DFT results

At the DFT (r2SCAN) level, TiNb4N14 [Cmmm, no. 65] shows a volume of 12.9 Å3/atom.
At the r2SCAN+U+rVV10 level, BeCo2O4 [Pnma, no. 62] shows a density of 5.62 g/cc and a decomposition energy (negative if stable) of 3 meV/atom.
At the DFT (r2SCAN) level, Ra2SiSb4 [I-42d, no. 122] shows a total magnetic moment per atom of 0.00 μB per atom.
At the hybrid DFT (HSE06) level, K6GeO4(SO4) [P21, no. 4] shows a calculated electronic band gap of 4.67 eV.
According to r2SCAN+U with independent particles and r2SCAN+U's gap, where absorption reaches 1 per μm, Ta2V4O9 [P321, no. 150] (remark: by direct transitions alone, 0.05 eV above the indirect gap) has a threshold energy hν for an absorption coefficient of 1 per micron of 1.46 eV.
According to DFT (r2SCAN), Ti2V3C5 [C2/m, no. 12] has a volume of 9.3 Å3/atom.
At the DFT (r2SCAN) level, ZrTaN3 [R-3, no. 148] shows a bulk modulus of 248 GPa.
At the r2SCAN+rVV10 level, Cu3Mg2SbO6 [R-3c, no. 167] shows an E_form of -1.73 eV atom⁻¹.
According to DFT (r2SCAN), LiMg2Al3Te7 [C2, no. 5] has a calculated electronic band gap of 2.14 eV.
At the r2SCAN+rVV10 level, a CdTiSnSe4Br2(10-16) slab [P3m1, no. 156] shows a γ_surf of 0.34 J m-2.
At the DFT (r2SCAN) level, RaTcO3 [Pm-3m] shows a bulk modulus of 176 GPa.
According to DFT (r2SCAN), SrMgNiH4 [P213, no. 198] has a bulk modulus of 52 GPa.
According to r2SCAN+rVV10, La3Cu3Bi4 [I-43d, no. 220] has a density of 9.52 g/cc and a cohesive energy of 4.31 eV atom⁻¹.
According to DFT (r2SCAN), Mg2FeIrO6 [R3, no. 146] (remark: the magnetic order is undecided) has a largest atomic magnetic moment of 3.66 μ_B, a magnetic polarization J of 0.34 T and a spin polarization ratio at the Fermi energy (absolute value) of 100 %.
According to DFT (r2SCAN), Ti2O3F2 [Immm, no. 71] has a volume of 12.8 Å3/atom.
According to r2SCAN+U, TiNbO3N [C2/m, no. 12] has a total (electronic + ionic) dielectric constant of 43.0.
According to DFT (r2SCAN), Na3Al3Te2O12 [Ia-3d] has a calculated direct gap Eg^dir of 3.75 eV.
Measurements on PbHfO3 (perovskite, Pbam) find a band gap of 3.4 eV (optical measurement). According to r2SCANh, cubic lead hafnate [Pm-3m, no. 221] has a calculated direct gap Eg^dir of 3.55 eV, a calculated Eg^SOC of 3.14 eV, a density of 10.26 g/cc and a decomposition energy (negative if stable) of 71 meV/atom.
According to DFT (r2SCAN), NbCo [Pm-3m, no. 221] has an energy of the lowest non-ferromagnetic order relative to the ferromagnetic state of 55 meV per magnetic atom.
According to HSE06+D3, ZnGa2SnP4 [I-4] has an E_form of -0.37 eV atom⁻¹.
According to strained cells' levels (r2SCAN, without spin-orbit coupling), GeSbSe [Pnna, no. 52] (temperature: 600, bands: hse06, carriers: electrons, doping: 19) has a CBM deformation potential E_def of 1.4 eV.
According to r2SCAN+rVV10, a PtTe4(120) slab [P4/m, no. 83] (remark: perhaps lowered by a distortion) has a γ_surf of 0.33 J m-2.
According to DFT (r2SCAN), MnFeNi4 [C2/m, no. 12] has a density of 8.51 g/cc, a decomposition energy (negative if stable) of 95 meV/atom, a cohesive energy of 4.49 eV atom⁻¹ and a density of states at the Fermi energy of 0.60 per eV per atom.
At the r2SCAN+rVV10 level, CaSn4Te5 [Imm2, no. 44] shows a shear modulus G of 27 GPa and an E of 66 GPa.
At the r2SCAN+U level, VO2F (vanadium dioxyfluoride) [C2/m, no. 12] shows a total magnetic moment per atom of 0.00 μB per atom.
According to DFT (r2SCAN), Y3TaO7 [C2221, no. 20] has an E_form of -3.72 eV atom⁻¹.
At the DFT (r2SCAN) level, FeCoSi4 [R-3m, no. 166] shows a volume of 12.7 Å3/atom.
According to r2SCAN+rVV10, MgSb2(BF4)2F6 [R3, no. 146] has a total magnetic moment per atom of 0.00 μB per atom.
At the DFT (r2SCAN) level, a HfWRe2N6(100) slab [Amm2, no. 38] shows a γ_surf of 2.37 J m-2.
At the DFT (r2SCAN) level, Ti4VN4 [I4/m, no. 87] shows a total magnetic moment per atom of 0.15 μB per atom.
According to hybrid DFT (HSE06), Gd2Ta2O5N2 [I4122, no. 98] has a calculated direct gap Eg^dir of 3.93 eV.
At the r2SCAN+U level, Cu2ThO4 [I41/a] shows a volume of 11.9 Å3/atom.